Computed values

PET-OMAD-S (machine-learned potential) run on baddeleyite-type hafnium dioxide finished: V/N = 11.3 Å3/atom [experiment: volume 11.53 Å³/atom (diffraction)]
SCAN run on orthorhombic Sn2ZrSr3O9 (Cmmm) finished: calculated direct gap Eg,dir = 3.234 eV
r2SCAN+D3(BJ)-ATM run on Au2BrF (I41md) finished: V/N = 22.2 Å3/atom
PET-OMAD-S (machine-learned potential) run on triclinic GST-225 (P1), P1 site ordering, fraction of unlike pairs = 44% finished: formation energy = -0.07 eV/atom [experiment: Ge2Sb2Te5 (layered tetradymite-like, P-3m1): formation enthalpy -96.16 kJ/mol (298 K, silver-saturated, extrapolated from 455-505 K, EMF of galvanic cells)]
DFT (PBE) run on yttrium(III) iodide, freestanding sheet finished: EA = 3.48 eV
DFT (PBE) run on LaAlSc2O6 (P3m1) finished: CBM effective mass = 1.97 mₑ
r2SCAN meta-GGA run on InSc3N4 (Pmm2) (remark: doubtful) finished: direction-averaged hole mass mh (harmonic mean) = 0.751 mₑ
DFT (PBEsol) run on trigonal Te (P3121), +0.75% biaxial strain in the (10-10) plane (remark: doubtful: the gap is so narrow that the bands may be crossed or inverted) finished: calculated energy band gap = 0.13 eV [experiment: unstrained Te (P3121): band gap 0.34 eV (bulk)]